First-principles data

HfFe6Ge6-type LuMn6Sn6, -1% (0001) biaxial strain / DFT-PBE / average volume per atom 17.3 Å³ per atom
MgO2Sr (space group No. 62) / DFT-r2SCAN / density ρ 4.328 g/cm^3 / average nearest-neighbor distance 2.124 Å / cell length a 5.829 Å / length of lattice vector b 3.350 Å / cell parameter along the c axis 11.31 Å / average nearest-neighbor distance at the 4-coordinate Mg site 1.989 Å
NaO3Cl (space group P21/m) / PBEsol+D3(BJ) (remark: doubtful: it includes the strain energy of another functional's geometry) / formation energy per atom -0.79 eV atom⁻¹; vs expt.: NaO3Cl (P213): formation enthalpy = -365.8 kJ/mol (298 K)
Fe7Ni (space group No. 12), -0.8% [100] uniaxial strain / PET-OMat-S (machine-learned potential) / average volume per atom 11.4 Å³ per atom
MgO6Zn5 (space group No. 156) / PET-OMat-S+D3(BJ) (machine-learned potential) / average volume per atom 12.1 Å³ per atom
NbO4Zr (space group No. 115) / DFT (LDA) / average volume per atom 10.3 Å³ per atom
Cd2MgTe4Zn (space group No. 156) / DFT-PBEsol / bulk elastic modulus 41 GPa
Ru3Ta (space group No. 221), +1.5% [110] uniaxial strain / DFT-PBEsol / average volume per atom 14.4 Å³ per atom
AgBiCl2S (space group No. 63) / rev-vdW-DF2 / average volume per atom 23.9 Å³ per atom; vs expt.: volume = 24.02 Å³/atom (diffraction)
MgSSeZn (space group No. 156) / DFT-r2SCAN / lowest Γ-point phonon frequency excluding acoustic modes (imaginary reported as negative) 72.23 cm-1
B7N8Sc (space group No. 44) / rev-vdW-DF2 / computed Eg 0.00 eV
NiTi austenite / MEAM (force field) / average volume per atom 13.5 Å³ per atom; vs expt.: NiTi (P21/m): volume = 13.64 Å³/atom (diffraction)